{"compound": "Sc2O2S", "space_group": "P-3m1", "system": "+3% biaxial strain in the (0001) plane", "method": "HSE06", "calculated smallest direct gap [eV]": 3.952}
{"compound": "trigonal PbCdTe2", "space_group": "P3m1", "method": "HSE06", "calculated smallest direct gap [eV]": 1.461}
{"compound": "tetragonal BaScSiF", "space_group": "P4/nmm", "method": "GW (G0W0 from r²SCAN)", "calculated smallest direct gap [eV]": 1.722}
{"compound": "Na3Br2Cl", "space_group": "Cmcm", "method": "HSE06", "calculated smallest direct gap [eV]": 5.602}
{"compound": "wurtzite CdSe", "space_group": "P63mc", "system": "-0.5% biaxial strain in the (11-20) plane", "method": "r²SCAN", "calculated smallest direct gap [eV]": 1.090, "measured": "unstrained CdSe (P63mc): band gap 1.73 eV (bulk)"}
{"compound": "tetragonal RbNaCd2P2", "space_group": "P4mm", "method": "DD-RSH-CAM", "calculated smallest direct gap [eV]": 0.973}
{"compound": "KTaO3", "space_group": "Pm-3m", "method": "WC", "calculated smallest direct gap [eV]": 2.753, "measured": "smallest direct gap 4.35 eV (single crystal, spectroscopic ellipsometry)"}
{"compound": "rhombohedral CdZn3O4", "space_group": "R-3m", "method": "HSE06", "calculated smallest direct gap [eV]": 2.040, "hole mass (harmonic mean over directions) [m_e]": 0.729, "measured": "CdZn3O4 (alloy, P63mc): band gap 2.46 eV (film, near-band-edge luminescence)"}
{"compound": "InGa3PAs3", "space_group": "Pmm2", "method": "QSGW", "calculated smallest direct gap [eV]": 1.621}
{"compound": "tetragonal Ge3Si", "space_group": "P-4m2", "system": "at 2 GPa", "method": "M06-SX", "calculated smallest direct gap [eV]": 1.177}
{"compound": "monoclinic NaLiZnGeSe4", "space_group": "Pc", "method": "DD-r²SCANH", "calculated smallest direct gap [eV]": 3.378}
{"compound": "tetragonal MgZn3S4", "space_group": "P-4m2", "method": "evGW0@r²SCAN", "calculated smallest direct gap [eV]": 4.058, "measured": "Zn0.75Mg0.25S (alloy, P63mc): band gap 3.95 eV (film, 300 K, optical transmission)"}
{"compound": "chalcostibite CuSbS2", "system": "-2.4% uniaxial strain along [010], other dimensions held", "method": "RS-DDH", "calculated smallest direct gap [eV]": 1.667, "measured": "unstrained CuSbS2 (Pnma): smallest direct gap 1.6 eV (300 K, optical absorption)"}
{"compound": "tetragonal MgAg2GeSe4", "space_group": "I-4", "system": "+1.6% uniaxial strain along [100], other dimensions held", "method": "r²SCAN", "calculated smallest direct gap [eV]": 0.963}
{"compound": "NaBaTeF", "space_group": "P4/nmm", "method": "DD-PBE0", "calculated smallest direct gap [eV]": 4.075}
{"compound": "tetragonal RaAuSeF", "space_group": "P4/nmm", "system": "-1% biaxial strain in the (110) plane", "method": "B1WC", "calculated smallest direct gap [eV]": 1.105}
{"compound": "trigonal AcHgO6I", "space_group": "P312", "method": "B1WC", "calculated smallest direct gap [eV]": 2.995}
{"compound": "dehydroxylated pyrophyllite (Al2Si4O11)", "space_group": "P-1", "system": "+1.5% uniaxial strain along [010]", "method": "r²SCAN+D3(BJ)", "calculated smallest direct gap [eV]": 4.949}
{"compound": "tetragonal AlB2N3", "space_group": "I-4m2", "system": "+2.25% biaxial strain in the (110) plane", "method": "LDA", "calculated smallest direct gap [eV]": 3.558}
{"compound": "trigonal AlB2P3", "space_group": "P3m1", "system": "at 2.5 GPa", "method": "HSE06", "remark": "doubtful", "calculated smallest direct gap [eV]": 1.552}
{"compound": "rhombohedral Lu2S3", "space_group": "R-3", "method": "WC", "calculated smallest direct gap [eV]": 2.434}
{"compound": "Ca2ScTaO6", "space_group": "R-3", "method": "HSE06", "calculated smallest direct gap [eV]": 5.354}
{"compound": "tetragonal MgTe", "space_group": "P4_2/mnm", "system": "at 0.5 GPa", "method": "HSE06", "calculated smallest direct gap [eV]": 3.328, "measured": "MgTe (F-43m) at ambient pressure: band gap 3.6 eV"}
{"compound": "tetragonal In5P4Sb", "space_group": "I-4m2", "system": "-3% biaxial strain in the (001) plane, other dimensions held", "method": "HSE06", "calculated smallest direct gap [eV]": 0.971}
{"compound": "TiSnS4", "space_group": "P3m1", "system": "-1% biaxial strain in the (0001) plane", "method": "HSE06+D3(BJ)", "calculated smallest direct gap [eV]": 1.364}
{"compound": "tetragonal ScHfTaO6", "space_group": "P4_2nm", "system": "+3% uniaxial strain along [100]", "method": "GW (G0W0 from r²SCAN)", "calculated smallest direct gap [eV]": 5.332}
{"compound": "monoclinic Rb2InLaS4", "space_group": "P2/m", "method": "PBEsol", "calculated smallest direct gap [eV]": 1.215}
{"compound": "monoclinic TiO2", "space_group": "P2_1/c", "system": "on the lattice of HfO2", "method": "PBE0", "remark": "doubtful: a control may not isolate what it is meant to, or may not be quite as described", "calculated smallest direct gap [eV]": 4.993, "measured": "unstrained TiO2 (anatase, I41/amd): smallest direct gap 3.98 eV (experiment quoted from earlier work)"}
{"compound": "orthorhombic MgZn4SeTe4", "space_group": "Imm2", "system": "+2.4% uniaxial strain along [001], other dimensions held", "method": "LDA", "calculated smallest direct gap [eV]": 1.141}
{"compound": "alpha-V2O5", "space_group": "Pmmn", "system": "+0.5% biaxial strain in the (001) plane", "method": "HSE06", "calculated smallest direct gap [eV]": 3.704, "measured": "unstrained V2O5 (Pmmn): smallest direct gap 2.3 eV (powder, diffuse reflectance)"}
{"compound": "monoclinic K2ScSbTe3S", "space_group": "Pm", "system": "+1.2% uniaxial strain along [001]", "method": "HSE06", "calculated smallest direct gap [eV]": 1.995}
{"compound": "AgZn2AlTe4", "space_group": "I-42m", "method": "HISS", "calculated smallest direct gap [eV]": 2.422, "hole mass (harmonic mean over directions) [m_e]": 0.355, "shear modulus (Hill average) [GPa]": 22.79, "Young's modulus (Hill average) [GPa]": 59.39, "elastic constant C11 [GPa]": 70.17, "elastic constant C12 [GPa]": 39.50}